Task: estimate the GAM result for PtNi3Ge2 (space group P4mm).
Answer: electronic DOS in a window of about ±0.4 eV centered on the Fermi energy 0.279 states/eV per atom

Q: What does vdW-DF-cx give for IrSn4 (space group C2/m)?
A: The electronic DOS in a window of about ±0.4 eV centered on the Fermi energy is 0.371 states/eV per atom.

Task: estimate the DFT-PBEsol result for a neutral Cr vacancy (next to 4 Cr and 4 V) in VCr3 (space group Cmcm) (32-atom cell).
Answer: electronic DOS in a window of about ±0.4 eV centered on the Fermi energy 0.744 states/eV per atom

Q: What does PET-OMat-S (machine-learned potential) give for Zr substituting for Ti (8-fold site) in Ti5Rh3 (space group P63/mcm) (1 in 20)?
A: The substitutional energy is 0.46 eV.

Q: What does DFT-HSE06 give for a Si substitutional on As (SiAs) in B8 AlAs (1 of 36 replaced)?
A: The electronic DOS in a window of about ±0.4 eV centered on the Fermi energy is 0.173 states/eV per atom.

Q: What does DFT-HSE06 give for the (100) tetragonal La2Sc2Sb2P surface (space group I4/mmm) (film 7.2 angstroms in thickness)?
A: The electronic DOS in a window of about ±0.2 eV centered on the Fermi energy is 0.852 states/eV per atom.

Task: estimate the DFT-PBEsol result for a Mn substitutional on Co (MnCo) in tetragonal CaCo2BP (space group I4mm) (1 of 10 replaced).
Answer: electronic DOS in a window of about ±0.4 eV centered on the Fermi energy 0.473 states/eV per atom

Task: estimate the MACE-MPA-0 (machine-learned potential) result for cubic Ni12Zn3Ge (space group Im-3m).
Answer: bulk modulus K 164 GPa

Task: estimate the DFT-PBEsol result for the (110) surface of Cs2GeBr6 (space group Fm-3m) (11.3 Å film).
Answer: VBM depth below vacuum 6.31 eV

Task: estimate the PET-OMat-S (machine-learned potential) result for orthorhombic MgRh2Si (space group Cmcm).
Answer: VRH shear modulus G 61.95 GPa, Hill-averaged Young's modulus 161.3 GPa, Poisson's ratio (Voigt–Reuss–Hill average) 0.302, longitudinal acoustic velocity (polycrystalline average) 5.441 km/s, polycrystalline transverse sound velocity 2.900 km/s and θ_D^el 395.1 K

Task: estimate the DFT-PBEsol result for the (110) monoclinic HfO2 surface (space group P2_1/c) (film 7.2 angstroms in thickness).
Answer: computed lowest direct band-gap energy E_dir 4.012 eV
Measurements on bulk HfO2 (monoclinic, P21/c) find a smallest direct gap of 5.61 eV (powder, 300 K, diffuse reflectance).

Task: estimate the DFT-PBEsol result for the (010) monoclinic Tl2ZrSe3 surface (space group P2_1/m) (film 6.0 angstroms in thickness).
Answer: E_surf 0.44 J m-2

Task: estimate the DFT-PBEsol result for the (100) orthorhombic InAl2N3 surface (space group Imm2) (film 9.6 angstroms in thickness).
Answer: computed band-gap energy 1.38 eV

Task: estimate the r²SCAN+rVV10 result for PdNi2Al3 (space group P4/mmm).
Answer: ΔH_f -0.73 eV/atom

Q: What does DFT-HSE06 give for Ta2RuRhGaAl (space group Amm2)?
A: The volume per atom is 15.1 Å3/atom.

Q: What does WC give for the (110) surface of TiNb (space group P4/mmm) (9.7 Å film)?
A: The electronic DOS in a window of about ±0.2 eV centered on the Fermi energy is 1.569 states/eV per atom.

Task: estimate the DFT-r2SCAN result for an In substitutional on Pd (InPd) in tetragonal BaPdRhGe2 (space group I-4m2) (1 of 5 replaced).
Answer: substitutional energy 1.60 eV

Task: estimate the HSEsol result for monoclinic Ti2CoIn (space group C2/m).
Answer: electronic DOS in a window of about ±0.2 eV centered on the Fermi energy 0.575 states/eV per atom

Task: estimate the DFT-r2SCAN result for the (11-20) trigonal W2Al surface (space group P-3m1) (film 13.3 angstroms in thickness).
Answer: E_surf 2.68 J m-2

Q: What does DFT-r2SCAN give for the (11-20) rhombohedral CrNbCN surface (space group R3m) (film 9.2 angstroms in thickness) (remark: doubtful)?
A: The work function is 3.99 eV.

Q: What does DFT-HSE06 give for a Na substitutional on Mg (NaMg) in rhombohedral K2MgC2O6 (space group R-3m) (1 of 4 replaced)?
A: The substitutional energy is 4.25 eV.

Task: estimate the vdW-DF2 result for μ-Nb6Ni7.
Answer: electronic DOS in a window of about ±0.4 eV centered on the Fermi energy 1.150 states/eV per atom

Task: estimate the r²SCAN+SOC result for a neutral La antisite on the In site (LaIn) in tetragonal LaPd9In2 (space group P4/mmm) (24 atoms per supercell).
Answer: electronic DOS in a window of about ±0.4 eV centered on the Fermi energy 0.454 states/eV per atom

Q: What does DFT-r2SCAN give for the (11-20) rhombohedral SrNiAl2 surface (space group R-3m) (film 6.3 angstroms in thickness) (remark: doubtful)?
A: The electronic DOS in a window of about ±0.2 eV centered on the Fermi energy is 0.751 states/eV per atom.

Task: estimate the DFT (LDA) result for a neutral Al antisite on the Mn site (AlMn) in tetragonal Mn2AgAl3 (space group P4/mmm) (24 atoms per supercell).
Answer: electronic DOS in a window of about ±0.4 eV centered on the Fermi energy 0.478 states/eV per atom, spin polarisation in the vicinity of the Fermi level -20.19 %, net spin magnetization integrated over the cell 16.65 Bohr magnetons and highest spin moment of any atom 2.626 Bohr magnetons

Q: What does vdW-DF-C09 give for a Co substitutional on Cr (CoCr) in A15 Cr3Si (1 of 24 replaced)?
A: The electronic DOS in a window of about ±0.4 eV centered on the Fermi energy is 0.762 states/eV per atom.

Task: estimate the MACE-MPA-0 (machine-learned potential) result for a Ta substitutional on Sc (TaSc) in tetragonal YSc2Pt9 (space group P4/mmm) (1 of 4 replaced).
Answer: substitutional energy 1.00 eV

Task: estimate the PET-OMAD-S (machine-learned potential) result for orthorhombic TiNbMo5 (space group Fmm2).
Answer: volume per atom 15.7 Å3/atom

Q: What does DFT-HSE06 give for the (100) surface of Ag3CuIn (space group Pnma) (13.9 Å film) (remark: doubtful)?
A: The electronic DOS in a window of about ±0.2 eV centered on the Fermi energy is 0.283 states/eV per atom.

Q: What does DFT-r2SCAN give for the (110) tetragonal Zr2PdGa surface (space group P4/mmm) (film 4.3 angstroms in thickness)?
A: The electronic DOS in a window of about ±0.2 eV centered on the Fermi energy is 1.381 states/eV per atom.

Q: What does DFT-PBEsol give for a neutral vacancy on the Ga sublattice (VGa) in tetragonal BaAu2GaSi (space group P4/nmm) (30-atom cell, chemical potentials of the pure elements)?
A: The defect formation energy is 1.24 eV.

Task: estimate the DFT (LDA) result for a Pb substitutional on Mg (PbMg) in cubic Mg4As3 (space group I-43d) (1 of 16 replaced).
Answer: electronic DOS in a window of about ±0.4 eV centered on the Fermi energy 0.487 states/eV per atom